First-principles data

With HSE06, of the electrons alone, at long wavelengths, we obtain for O10 Po2 Ti3 (space group P-4m2, tetragonal) a birefringence δ of 0.353 and a RI of 2.689. Calculations on Cu2Sb2Se3 (space group P21/m) with r2SCAN+rVV10 yield a calculated band gap of 0.00 eV. Calculations on Nd2BiN2 (space group I4/mmm) with r2SCAN+rVV10, from the Fermi surface yield an average Drude plasma frequency of 4.15 eV. Calculations on the (310) facet of Al1 Nb6 Ta1 (space group I4/mmm, tetragonal) with r²SCAN yield a surface energy σ of 2.47 J/m². Calculations on Fe1 Mn1 (space group Pm-3m, cubic) with r²SCAN yield a formation energy per atom of 0.13 eV atom⁻¹. Calculations on Ca1 In4 Te3 (space group I4/mcm, tetragonal) with HSEsol yield a formation energy per atom of -0.58 eV atom⁻¹. Calculations on KN3H (space group P1) with r²SCAN yield an optical dielectric constant calculated with r2SCAN of 2.14. With r2SCAN+rVV10, we obtain for MgBe2S3 (space group Cc) a net magnetization of 0.00 μB per atom. Calculations on Sr4Si4C3 (space group P21) (temperature: 300) with Boltzmann equation in the hybrid HSE06 yield a direction-averaged lattice thermal conductivity κ$_{lat}$ at 300 K from the HSE06 phonon BTE of 0.74 W/(m·K), a lowest principal lattice thermal conductivity (LTC) at 300 K from an HSE06 phonon BTE calculation of 0.58 W/(m·K), a lattice thermal conductivity anisotropy ratio κ$_{max}$/κ$_{min}$ at 300 K (BTE, HSE06) of 1.80, an average fractional linewidth Γ/ω at T = 300 K from the HSE06 phonon BTE of 4.52 % and an off-diagonal share of the lattice thermal conductivity at 300 K in an HSE06 BTE calculation of 34.30 %. With r2SCAN+rVV10, we obtain for Re1 S4 V1 (space group Pmma, orthorhombic) a mass density of 5.85 g cm⁻³ and an energy of cohesion of 5.07 eV atom⁻¹. Calculations on W12O32N (space group Amm2) (wavelength: 555, thickness: 200) with r²SCAN yield a minimum plasma energy over polarizations of 0.63 eV, a principal plasma energy ratio ħω_p,mid/ħω_p,max of 0.78, a width of the transparency window above the lowest plasmon of 0.40 eV, a reflectivity R(λ = 555 nm) of 9 %, a plasmonic quality factor −ε$_{1}$/ε$_{2}$ at 555 nm of 0.00 and a lightness L* of 38. In the lab, TiO2 (Pbcn) shows a band gap of 3.18 eV (powder, nanostructure, valence-loss EELS and UV-VIS diffuse reflectance). Calculations on TiO2-II (space group Pbcn) with HSE06 yield a calculated band gap of 4.24 eV. With strained cells' levels (r2SCAN, without spin-orbit coupling), we obtain for Lu1 Sb1 Te3 (space group R-3m, rhombohedral) (temperature: 600, bands: hse06, carriers: holes, doping: 19) a hole deformation potential Ξ$_{h}$ of 2.1 eV. Calculations on Lu2 O7 Pb4 (space group Iba2, orthorhombic) with r²SCAN yield an average volume per atom of 18.7 A^3/atom. Calculations on ordered In$_{1.5}$Ga$_{0.5}$O$_{3}$ (space group R3, rhombohedral) (carriers: electrons) with PBEsol, with the gap widened to HSE06's yield an ion-clamped dielectric constant (E$_{g}$ increased to the HSE06 value) of 4.3 and a static dielectric constant with the band gap corrected to the HSE06 value of 13.3. Calculations on As3 O6 Sb1 (space group P2$_{1}$, monoclinic) with r²SCAN yield a formation energy per atom of -1.31 eV atom⁻¹. With r²SCAN, we obtain for the (011) facet of Ca2 Cl2 O1 (space group P2$_{1}$/c, monoclinic) a surface energy σ of 0.45 J/m². Calculations on Fe4 Ga1 Ge1 Te3 (space group P-3m1, trigonal) with r²SCAN yield a B$_{0}$ of 27 GPa. With r²SCAN, we obtain for Co4 Mn19 S14 (space group Amm2, orthorhombic) a mass density of 4.06 g cm⁻³, an energy relative to competing phases of 51 meV atom⁻¹, an energy of cohesion of 4.13 eV atom⁻¹ and a DOS at the Fermi level of 0.14 per eV per atom. Calculations on Al2 Ca3 Ge3 O12 (space group C2, monoclinic) with r²SCAN yield a net magnetization of 0.00 μB per atom. With r²SCAN, we obtain for LiYS2 (space group R-3m) a B$_{0}$ of 51 GPa. Calculations on PtGa2Te2 (space group R-3m) with r²SCAN yield a mass density of 7.90 g cm⁻³, an energy relative to competing phases of 160 meV atom⁻¹, an energy of cohesion of 3.55 eV atom⁻¹ and a DOS at the Fermi level of 0.22 per eV per atom. Calculations on Sc6IrO12 (space group R-3) with r2SCAN, with HSE06's ε∞ yield a static dielectric constant κ of 24.3. With r²SCAN, we obtain for Ni2 P2 Rb1 (space group I4/mmm, tetragonal) an average volume per atom of 19.7 A^3/atom.